Computed values

orthorhombic Fe2TiHfH2 (space group Amm2), biaxial ε∥ = +0.8%, (001) plane; PBE; volume per atom: 10.5 Å³/atom
hexagonal ordered Sc5Ge1.5Si1.5 (space group P-62m); rev-vdW-DF2 (remark: doubtful: it includes the strain energy of another functional's geometry); formation enthalpy: -0.83 eV atom⁻¹
bcc Sb; PET-MAD-S 1.6 (machine-learned potential); volume per atom: 26.8 Å³/atom; vs expt.: Sb (R-3m): volume = 30.20 Å³/atom (diffraction)
trigonal In2Zn3S6 (space group P3m1), ε_[1-100] = +1.5%, uniaxial; rev-vdW-DF2; volume per atom: 21.9 Å³/atom; vs expt.: unstrained In2Zn3S6 (P3m1): volume = 22.29 Å³/atom (diffraction)
rhombohedral ordered Ge0.875Si0.125 (space group R3), +0.75% [0001]/[1-100] shear strain; LDA; average nearest-neighbor distance ⟨dNN⟩: 2.416 Å; smallest first-neighbour distance of germanium: 2.376 Å; d_max from Ge to its first coordination shell: 2.484 Å
orthorhombic MoGe2, ε_[001] = +3%, uniaxial; r2SCAN; d_max from Ge to its first coordination shell: 3.103 Å; mean transverse strain ε_trans: -0.655 %
rhombohedral RuNi (space group R-3m), +3.6% biaxial strain parallel to (0001), zero out-of-plane strain; r2SCAN; average DOS within approximately ±0.2 eV of the Fermi level: 1.517 states/eV per atom; Fermi-surface average of vF: 3.019 10⁵ m/s; strain energy: 57.98 meV per atom; average in-plane stress (tensile positive): 19.32 GPa
TaNbMo2S8 (space group Pm), -1.2% uniaxial strain along [010]; r²SCAN+D3(BJ); d_max from Ta to its first coordination shell: 2.461 Å; mean transverse strain ε_trans: 0.217 %
trigonal HfSiC2 (space group P3m1); GW (G0W0 from PBE); calculated band gap: 1.56 eV
monoclinic ordered Ge0.125Si0.875 (space group C2/m), biaxial ε∥ = +0.75%, (010) plane; r2SCAN; strain energy: 1.493 meV per atom; average in-plane stress (tensile positive): 1.588 GPa
orthorhombic PbCdH3F3 (space group Pmmm); PBEsol; mass per unit volume: 4.412 g/cc; average nearest-neighbor distance ⟨dNN⟩: 2.019 Å; unit-cell parameter a: 3.759 Å; cell length b: 4.291 Å; c-axis lattice parameter: 8.860 Å; Pb-site bond length averaged over the 6 nearest neighbours: 2.066 Å
tetragonal NbScSr2O6 (space group P4/mmm); BLYP; calculated minimum vertical band gap: 0.994 eV
wurtzite-derived ZnSiN2, ε_[100] = -0.75%, uniaxial; HSE06@PBE; calculated band gap: 4.98 eV
PdIrSi2 (space group P21/m); MACE-MPA-0 (machine-learned potential); lowest q = 0 optical phonon frequency ν_opt (minus sign if imaginary): 78.54 cm⁻¹
tetragonal Gd2MgGe2 (space group P4/mbm), [001] axis strained by +1.5%, remaining dimensions unchanged; MACE-MPA-0 (machine-learned potential); strain energy: 2.443 meV per atom; σ (uniaxial, tension positive): 2.225 GPa
hexagonal TiSi2C3 (space group P63mc); HSE03; calculated minimum vertical band gap: 1.761 eV
tetragonal TiZr2HfO8 (space group I-42m), ε_[110] = +1.5%, uniaxial; r2SCAN (remark: doubtful); average electron effective mass: 2.88 m_0
orthorhombic Ni2FeMn (space group Pmmm), biaxial ε∥ = -1%, (100) plane; PBEsol; average DOS within approximately ±0.2 eV of the Fermi level: 0.944 states/eV per atom; spin polarization P close to the Fermi level: -39.17 %; maximum local spin moment: 3.212 μ_B
cubic Nb2Cd2O7 (space group Fd-3m); PBE; formation enthalpy: -2.11 eV atom⁻¹
orthorhombic ordered Sn2.25Si0.75O4 (space group C222), biaxial ε∥ = +3%, (001) plane; PBE; average electron effective mass: 0.53 m_0
hexagonal ordered FeSe0.5S0.5 (space group P-6m2), lattice parameters set to Ti2SeS values; PBE; magnetic moment per atom: 1.60 Bohr magnetons per atom
monoclinic Ge4Si5C5 (space group Cm), ε_[100] = -1.2%, uniaxial; PBE; calculated band gap: 0.00 eV
Al2PAs (space group Pm); PBE+D3 (remark: doubtful: it includes the strain energy of another functional's geometry); formation enthalpy: -0.55 eV atom⁻¹
tetragonal V2LaKO6 (space group P4/mmm); PBE; formation enthalpy: -2.63 eV atom⁻¹
tetragonal InSc2YN4 (space group I-4m2), biaxial ε∥ = -2%, (001) plane; PBE (remark: doubtful); directional harmonic mean hole mass ⟨1/mh*⟩⁻¹: 0.368 m_0
hexagonal PdSmCd (space group P-62m); PBEsol; average DOS within approximately ±0.2 eV of the Fermi level: 3.697 states/eV per atom; spin polarization P close to the Fermi level: 88.70 %; maximum local spin moment: 5.460 μ_B
monoclinic AlIn2Cu3O6 (space group C2/m); optB88-vdW; average electron effective mass: 0.45 m_0
trigonal Al2NP (space group P-3m1); r2SCAN (remark: doubtful: it includes the strain energy of another functional's geometry); formation enthalpy: -0.37 eV atom⁻¹
Hf2SnSiO8 (space group I-4m2), +1% biaxial strain in the (001) plane; PBEsol; calculated minimum vertical band gap: 3.447 eV
trigonal SnPdAg2 (space group P3m1); PET-OMat-S (machine-learned potential); bulk modulus: 77 GPa
monoclinic AlCl3 (space group C2/m); PBE+D3(BJ); volume per atom: 22.2 Å³/atom; vs expt.: volume = 22.09 Å³/atom (diffraction)
tetragonal PtRhMo6 (space group P4/mmm); r2SCAN; mass per unit volume: 11.85 g/cc; average nearest-neighbor distance ⟨dNN⟩: 2.778 Å; unit-cell parameter a: 3.941 Å; c-axis lattice parameter: 7.879 Å; Mo-site bond length averaged over the 12 nearest neighbours: 2.787 Å